How well do first-principles methods describe Tl5Te3 (I4/mcm)?

Density: lab: 9.29 g/cm³ (Cr5B3 type, X-ray density, X-ray diffraction) | calculated: r2SCAN+rVV10 9.19 g/cm³; r2SCAN meta-GGA 8.87 g/cm³; DFT (PBEsol) 9.513 g/cm³; DFT (PBE) 8.66 g/cm³
Lattice constant a: lab: 8.92 Å (tetragonal) | calculated: r2SCAN meta-GGA 9.04 Å; DFT (PBEsol) 8.785 Å
Debye temperature: lab: 96 K (calorimetric, specific heat between 1.8 and 4.2 K) | calculated: r2SCAN+rVV10 132 K